Calculated properties

Compound, Space group, System, Theory, Volume [Å³/atom], experimental value
HfZrS4, P-3m1, -2.4% [1-100] uniaxial strain, PBE+D3(BJ), 21, -
Hf2ZrSe4Te2, P3m1, +2% isotropic strain within the (0001) plane, r2SCAN+D3(BJ), 28, -
BaCaSn2O6, Pm, -, PBEsol, 14, -
InGaBi2, P4/mmm, -, r2SCAN, 27, -
VPtTe4, P2/m, -, PBE+D3(BJ), 25, -
Ru2Co2Ni, R3m, -, PBEsol, 12, -
SrO2, I4/mmm, -, PET-OMat-S (machine-learned potential), 15, volume = 13.76 Å³/atom (diffraction)
rock-salt LaS, -, P = 4.5 GPa, PET-OMat-S (machine-learned potential), 24, LaS (Fm-3m) at ambient pressure: volume = 24.24 Å³/atom (diffraction)
LaScO3, I4/mcm, -, PBE, 13, LaScO3 (Pnma): volume = 13.31 Å³/atom (diffraction)
2H delafossite CuAlO2, -, +2.4% isotropic strain within the (0001) plane, PBEsol, 10, unstrained CuAlO2 (P63/mmc): volume = 9.99 Å³/atom (diffraction)
ZrTiC2, P4/mmm, -, PW91, 12, -
YPdTlO4, I4mm, -, MACE-MPA-0 (machine-learned potential), 13, -